ilmenite-type NaMnCl3: theory against experiment

Lattice constant c: experiment: 18.627 Å (diffraction) | calculated: DFT-r2SCAN 18.59 Å; DFT-HSE06 18.74 Å; DFT-PBEsol 18.5 Å
Formation energy: experiment: -214.5 kcal/mol, or -1.86 eV/atom (formation enthalpy, 298 K, solution calorimetry) | calculated: r²SCAN+rVV10 -1.868 eV/atom; MACE-MPA-0 (machine-learned potential) -1.507 eV/atom; r²SCAN+U -1.817 eV/atom; r²SCAN+U+rVV10 -1.815 eV/atom; SevenNet-0 (machine-learned potential) -1.458 eV/atom; DFT (LDA) -1.535 eV/atom; DFT-r2SCAN -1.819 eV/atom; DFT-HSE06 -1.751 eV/atom; DFT-PBEsol -1.375 eV/atom; DFT-PBE -1.402 eV/atom
Néel temperature: experiment: 6.5 K (single crystal); 7.6 K (ilmenite type); 6.3 K (by magnetic susceptibility) | calculated: r²SCAN+U+rVV10 fit to orders, Monte Carlo 10 K; r²SCAN+U fit to orders, Monte Carlo 9 K; r²SCAN+U 9.2 K
Curie-Weiss temperature: experiment: 0 K (ilmenite type, single crystal, Curie-Weiss fit above 60 K, magnetic susceptibility); 1 K (trigonal) | calculated: r²SCAN+U+rVV10 fit to orders 13 K; r²SCAN+U fit to orders 14 K; r²SCAN+U 14 K